formula  space group  case  functional  volume [Å³/atom]  expt.
InAlAsP  Pm  -  PBE  25  -
hafnium titanate  Cm  -  PBEsol  13  -
Zn8S5Se3  P3m1  +1% biaxial strain in the (0001) plane  Stillinger-Weber (force field)  21  -
GeSi4C4Sn  P3m1  (10-10) biaxial strain, ε = -2%  GFN1-xTB (tight binding)  13  -
MgZn3S2Se2  P3m1  -  LDA  21  -
SbScSe2Te  R3m  -  PET-OMAD-S+D3(BJ) (machine-learned potential)  25  -
Nb3TiN4  P-6m2  -  PBE  11  -
La2ScAlO6  P4/mmm  -  MACE-MPA-0 (machine-learned potential)  12  -
MgSc2C2  P-6m2  -  LDA  15  -
calcium carbonate  Pnma  (001) biaxial strain, ε = -0.8%  r²SCAN  12  unstrained CaCO3 (Pnma): volume 11.35 Å³/atom (diffraction)
CoGa4  Im-3m  -  MACE-MPA-0 (machine-learned potential)  17  -
NbW2MoSe8  Pmm2  -2% uniaxial deformation along [001]  GFN1-xTB (tight binding)  18  -